Calculated properties

[HSE06] Cs3MgMn2Cl9 [R3m]: calculated minimum direct band gap = 5.40 eV
[HSE06] Li2MnRhO6 [C2]: calculated minimum direct band gap = 1.59 eV
[HSE06] C26H22O10 [P-1]: calculated minimum direct band gap = 3.76 eV, calculated band gap including spin-orbit coupling = 3.74 eV
[HSE06] Rb3Sc(OH)6 [R-3c]: calculated minimum direct band gap = 5.49 eV, calculated band gap including spin-orbit coupling = 5.48 eV
[HSE06] K5Nb(CN)8 [I-4]: calculated minimum direct band gap = 2.72 eV, calculated band gap including spin-orbit coupling = 2.67 eV
[HSE06] Ho2Cu(SO4)2(TeO3)2 [P-1] (remark: 4f levels left out): calculated minimum direct band gap = 4.36 eV, calculated band gap including spin-orbit coupling = 4.32 eV
[HSE06] KTl2NpCl8 [P2/m]: calculated minimum direct band gap = 0.52 eV
[HSE06] CsU2(PO4)3 [P21/c]: calculated minimum direct band gap = 3.18 eV
[HSE06] Zn2P2Se6 [C2/m]: calculated minimum direct band gap = 2.55 eV, calculated band gap including spin-orbit coupling = 2.17 eV
[HSE06] C11H6ClO3P [P-1]: calculated minimum direct band gap = 3.34 eV, calculated band gap including spin-orbit coupling = 3.34 eV
[r²SCAN+rVV10] C4H8ClNO2S [P21/c]: calculated minimum direct band gap = 3.71 eV
[r²SCAN+U] MnTiGeO6 [P42nm]: calculated minimum direct band gap = 1.12 eV
[HSE06] Rb2Ag2CaBr6 [C2/m]: calculated minimum direct band gap = 3.88 eV, calculated band gap including spin-orbit coupling = 3.74 eV
[r²SCAN+U+rVV10] Sr2CrBr6 [P21/c]: calculated minimum direct band gap = 1.42 eV
[HSE06] Cu3(SeO3)2Cl2 [C2/m]: calculated minimum direct band gap = 3.43 eV
[r²SCAN+rVV10] MgSe [Pm-3n]: calculated minimum direct band gap = 2.87 eV; vs lab value: MgSe (zinc blende, F-43m): band gap 4.05 eV (300 K)
[HSE06] BaPdF6 [R-3m]: calculated minimum direct band gap = 4.36 eV, calculated band gap including spin-orbit coupling = 4.28 eV
[HSE06] YCrPaO6 [P312]: calculated minimum direct band gap = 2.08 eV, calculated band gap including spin-orbit coupling = 2.06 eV
[HSE06] K2NpSbTe4 [P2/m]: calculated minimum direct band gap = 1.50 eV
[HSE06] Pb2OsO6 [P21/c]: calculated minimum direct band gap = 0.17 eV, calculated band gap including spin-orbit coupling = 0.00 eV
[HSE06] C12H4Cl4S4 [P21/c]: calculated minimum direct band gap = 3.16 eV, calculated band gap including spin-orbit coupling = 3.16 eV
[r²SCAN+U] NaScPuBr6 [P-31c]: calculated minimum direct band gap = 0.42 eV, calculated band gap including spin-orbit coupling = 0.39 eV
[HSE06] BaB2S4 [P21/c]: calculated minimum direct band gap = 3.66 eV, calculated band gap including spin-orbit coupling = 3.66 eV
[HSE06] CsLiMoO4 [F-43m]: calculated minimum direct band gap = 6.12 eV, calculated band gap including spin-orbit coupling = 5.98 eV; vs lab value: optical gap 4.2 eV (single crystal, optical absorption edge)